Simulation summary

Zr2CN (P-1, triclinic) was studied in SevenNet-0 (machine-learned potential), where its mean atomic volume equals 12.8 Å^3/atom.
hafnium disulfide (I-42d, tetragonal) was studied in LDA, where its mean atomic volume equals 25.4 Å^3/atom.
Ti2NbN3 (P-3m1, trigonal) (+0.75% uniaxial strain parallel to [0001]) was studied in BLYP, where its mean atomic volume equals 10.4 Å^3/atom.
When unstrained SiO2 (P3221) is measured, the volume is 12.56 Å³/atom (diffraction). α-quartz SiO2 (P3221) (-1.5% biaxial strain in the (0001) plane) was studied in PBEsol, where its mean atomic volume equals 12.5 Å^3/atom.
Within PBE+D3(BJ), BiSb3Te6 (Cm) (-1.2% biaxial strain in the (100) plane) is found to have a mean atomic volume of 31.7 Å^3/atom.
TiVO4 (I-4m2, tetragonal) (biaxial ε∥ = +1.2%, (001) plane) was studied in LDA, where its mean atomic volume equals 10.6 Å^3/atom.
Within vdW-DF-cx, Zr10AlCd6Sn (P-31m, trigonal) is found to have a mean atomic volume of 21.3 Å^3/atom.
Cr3Ge (Pm-3n) (-2% uniaxial strain along [110]) was studied in r2SCAN, where its mean atomic volume equals 11.6 Å^3/atom.
Within PBE, Lu5V2C7 (Cmmm) is found to have a mean atomic volume of 13.5 Å^3/atom.
Within PET-MAD-S 1.6 (machine-learned potential), SnSe2O6 (Pa-3) (-0.75% uniaxial strain along [001]) is found to have a mean atomic volume of 15.4 Å^3/atom.
In the lab, Pd (Fm-3m) shows a volume of 14.71 Å³/atom (diffraction). Within optB86b-vdW, palladium (Fm-3m, cubic) is found to have a mean atomic volume of 14.9 Å^3/atom.
Within PET-MAD-S 1.6 (machine-learned potential), Sr2Ag2AsPb (P-6m2, hexagonal) is found to have a mean atomic volume of 27.6 Å^3/atom.
HfTiO4 (P2/c) (+1% uniaxial strain along [001]) was studied in PBE, where its mean atomic volume equals 11.4 Å^3/atom.
LaPd2Ge2 (I4/mmm, tetragonal) (at 6 gigapascals) was studied in PET-MAD-S 1.6 (machine-learned potential), where its mean atomic volume equals 18.3 Å^3/atom.
In the lab, unstrained KZnF3 (Pm-3m) shows a volume of 13.29 Å³/atom (diffraction). cubic perovskite potassium zinc fluoride (+1% uniaxial strain parallel to [001]) was studied in PBE+D3, where its mean atomic volume equals 14.2 Å^3/atom.
Within PBEsol, ordered PbHf0.5Ti0.5O3 (P4/mmm, tetragonal) (at 15 gigapascals) is found to have a mean atomic volume of 12.2 Å^3/atom.